Calculated properties

rhombohedral Al₆Ba₄O₁₃ [R32, no. 155] was studied in DFT-r2SCAN, where its energy above competing phases equals 13 meV/atom. Within r²SCAN+rVV10, triclinic Sc₃Bi₂SbO₁₂ [P1̄, no. 2] is found to have a formation energy of -2.33 eV per atom. rhombohedral Ni₄La₃Br [R3̄m, no. 166] was studied in DFT-r2SCAN, where its formation energy equals -0.66 eV per atom. rhombohedral RhBO₃ [R3̄c, no. 167] was studied in B3LYP, where its formation energy equals -1.86 eV per atom. Zr15WO9N16 [R3] was studied in DFT-r2SCAN, where its theoretical band gap equals 2.31 eV. tetragonal Ta₂Ba₂O₇ [I4/mmm, no. 139] was studied in DFT-HSE06, where its theoretical least direct gap equals 3.95 eV. monoclinic Mo₇Li₅N₁₂ [C2/m, no. 12] was studied in DFT-r2SCAN, where its theoretical band gap equals 0.00 eV. The (0 0 1) facet of tetragonal LaOI [P4/nmm, no. 129] was studied in DFT-r2SCAN, where its surface energy equals 0.03 J/m². Within DFT-r2SCAN, tetragonal YLiO₂ [I4₁/amd, no. 141] is found to have a volume of 12.8 Å³ per atom. In experiments on YLiO2 (P21/c), the volume is 12.87 Å³/atom (diffraction). tetragonal Nd₄Si₂O₇Te₂S [I4₁/amd, no. 141] was studied in DFT-r2SCAN (remark: 4f moments left out), where its net magnetic moment equals 0.00 μB per atom. hexagonal CdTe was studied in DFT-HSE06, where its theoretical least direct gap equals 1.61 eV and its theoretical band gap with spin-orbit coupling equals 1.31 eV. Experiment gives CdTe (P63mc) a band gap of 1.47 eV (film, UV-Vis absorption). Experiment gives CdTe (wurtzite, P63mc) a band gap of 1.53 eV (nanostructure, micro-photoluminescence). The (1 0 0) facet of orthorhombic ordered TiGe₀.₅Si₁.₅ [Amm2, no. 38] was studied in DFT-r2SCAN, where its surface energy equals 1.45 J/m². Within DFT-HSE06, BaCaSiO4 [P3m1] is found to have a theoretical least direct gap of 6.09 eV. Within r²SCAN+rVV10, monoclinic Ac₂C₂N [C2/m, no. 12] is found to have a formation energy of -0.66 eV per atom. cubic Ti₂Pr₂O₇ [Fd3̄m, no. 227] was studied in DFT-HSE06 (remark: 4f levels left out), where its theoretical band gap equals 4.45 eV. A neutral vacant sodium site (Va_{Na}) in trigonal TaZr₈NaC₈Sb₂ [P3m1, no. 156] (Na-rich) was studied in DFT-r2SCAN, where its formation energy equals -0.11 eV.